Calculated properties

| Compound | Symmetry | Case | Functional | Remark | Result | measured |
|---|---|---|---|---|---|---|
| AgSrSi3 | I4mm, #107 | - | optB88-vdW | - | density of states N(E) averaged over approximately E_F ± 0.2 eV 0.230 states/eV per atom | - |
| NiAs-type BaO | P63/mmc | -2% biaxial strain in the (11-20) plane | DFT-r2SCAN | without LO-TO splitting | highest optical phonon frequency at Γ 444 cm-1 | unstrained BaO (Fm-3m): highest zone-centre phonon = 146 cm⁻¹ (infrared TO mode) |
| wurtzite AlN | P63mc | -0.8% biaxial strain in the (11-20) plane | DFT-HSE06 | - | calculated electronic band gap 5.7 eV | unstrained AlN (wurtzite, P63mc): band gap = 6.2 eV (298 K) |
| ZnFeBaF6 | P312, #149 | - | TPSS | - | net magnetic moment μ 0.4 μB/atom | - |